Calculated properties

r2SCAN predicts that potassium silver zinc fluoride (KAgZnF6) (R-3m, rhombohedral) has a largest site-resolved magnetic moment of 0.86 μ_B, a saturation magnetization of 0.00 T and an E(lowest non-FM order) − E(FM) of -87 meV per magnetic atom.
r2SCAN+rVV10 predicts that IrTeI (F-43m, cubic) has a formation energy of -0.2 eV/atom.
PBE predicts that intermetallic LuNi2Al3 (P6/mmm, hexagonal) has a V/N of 16 Å^3/atom.
r2SCAN+U predicts that Ra2NiPoO6 (R-3m, rhombohedral) has a total magnetic moment per atom of 0.0 μ_B/atom.
a learned potential, on a structure that the potential relaxed and DFT didn't predicts that intermetallic LiRuIn2 (Fm-3m, cubic) has a MLIP-relaxed volume (no DFT relaxation) of 16.62 Å^3/atom, an energy of formation ΔE_f from a machine-learned interatomic potential at the geometry optimized with that potential rather than DFT of -0.193 eV/atom and a MLP-predicted formation energy with respect to competing phases for a structure relaxed by the MLP only, without DFT of 43 meV atom⁻¹. In the lab, it shows a volume of 16.69 Å³/atom (diffraction).
r2SCAN predicts that lithium magnesium niobium boride (LiMgNb2B6) (R3m, rhombohedral) (spin polarisation off) has a shear modulus G of 77 GPa and an elastic modulus (E) of 191 GPa.
r2SCAN gives ordered Nb3Ga0.5Al0.5 (Pm-3, cubic) a V/N of 17 Å^3/atom.
r2SCAN predicts that strontium holmium oxide (Sr3Ho4O9) (R32, rhombohedral) (remark: 4f moments left out) has a total magnetic moment per atom of 0.0 μ_B/atom.
r2SCAN+rVV10 predicts that K2SbAs3Te2 (P1, triclinic) has a total magnetic moment per atom of 0.0 μ_B/atom.
PBE predicts that yttrium zirconium oxide (Y4Zr3O12) (P-1, triclinic) has a formation energy of -3.5 eV/atom.
a learned potential, which relaxed it where DFT didn't gives intermetallic Ca2Rh2CdSn2 (C2/m, monoclinic) an average atomic volume at the MLIP-relaxed geometry of 23.04 Å^3/atom, a formation energy ΔE_f predicted by a machine-learned interatomic potential (MLIP) for its own relaxed structure of -0.431 eV/atom and an energy above hull after MLIP-only relaxation of 190 meV atom⁻¹.
r2SCAN+U+rVV10 predicts that tungsten chloride (W2Cl7) (C2, monoclinic) has a largest site-resolved magnetic moment of 1.77 μ_B, a saturation magnetization of 0.24 T and an E(lowest non-FM order) − E(FM) of 1 meV per magnetic atom.
PBEsol+DMFT at 600 K, paramagnetic predicts that Ni2TeO6 (P312) (double counting: following, kelvin: 600) has an E_g (DMFT, paramagnetic) of 1.4 eV, a maximum persistent local magnetic moment along one axis in the paramagnetic state (DMFT) of 1.8 μ_B and a largest DMFT instantaneous on-site magnetic moment (z component) of 1.87 μ_B.
HSE06 gives thallium bismuth mercury telluride (TlBiHgTe3) (Cmcm, orthorhombic) a calculated min. direct gap of 1.12 eV.
r2SCAN gives potassium silver neptunium sulfide (KAgNpS3) (Cmcm, orthorhombic) a total magnetic moment per atom of 0.5 μ_B/atom.
r2SCAN predicts that intermetallic Os2VAl (P4/mmm, tetragonal) has a V/N of 13 Å^3/atom.
PBE gives GdHS (P63/mmc, hexagonal) a total magnetic moment per atom of 0.0 μ_B/atom.
r2SCAN gives silver oxide (Ag8O7) (I-4m2, tetragonal) a total magnetic moment per atom of 0.1 μ_B/atom.
HSEsol predicts that CsCdSb (I41md) has a D_calc of 5.50 g/cm3 and a formation energy ΔE_cp relative to the most competing phases of 142 meV atom⁻¹.
PBE predicts that ZrOF2 (Imma, orthorhombic) has a V/N of 13 Å^3/atom.
r2SCAN gives silver gold chloride (Ag2AuCl5) (P-1, triclinic) a formation energy of -0.5 eV/atom.
r2SCAN predicts that copper fluoride (CuF3) (P6/mmm, hexagonal) has a largest site-resolved magnetic moment of 1.13 μ_B, a saturation magnetization of 0.00 T and an E(lowest non-FM order) − E(FM) of -272 meV per magnetic atom.
r2SCAN+rVV10 gives iron bromide (FeBr3) (R-3, rhombohedral) a V/N of 27 Å^3/atom.
r2SCAN gives Ba2Ag2NiO2S2 (I4/mmm, tetragonal) a formation energy of -1.5 eV/atom.
r2SCAN predicts that Sr2BN2(N3) (C2/m, monoclinic) has a V/N of 18 Å^3/atom.
PBE gives Mn3B4 (Immm) a V/N of 8 Å^3/atom. When Mn3B4 (Immm) is measured, the volume is 8.24 Å³/atom (diffraction).
an optimally tuned hybrid (PBE-based) predicts that otavite (CdCO3) has a tuned fraction of short-range exact exchange of 31.7 % and a spread of the Wannier function used for tuning of 2.27 Å².
rev-vdW-DF2 gives potassium platinum selenide (K2PtSe2) (Immm, orthorhombic) a calculated band-gap energy of 0.9 eV.
r2SCAN predicts that SrFeO2F (Ima2, orthorhombic) has a total magnetic moment per atom of 0.0 μ_B/atom.
r2SCAN+U gives PbFe2Si2O8 (P-3) a largest site-resolved magnetic moment of 3.77 μ_B, a saturation magnetization of 0.00 T and an E(lowest non-FM order) − E(FM) of -5 meV per magnetic atom.
PBE gives YbNiH (Cmcm) a D_calc of 9.10 g/cm3, a formation energy ΔE_cp relative to the most competing phases of 187 meV atom⁻¹, an atomization energy per atom of 3.17 eV/atom and a density of states at the Fermi level of 1.39 per eV per atom.
r2SCAN+rVV10 predicts that strontium calcium bromide (SrCa2Br6) (R-3, rhombohedral) has a V/N of 34 Å^3/atom.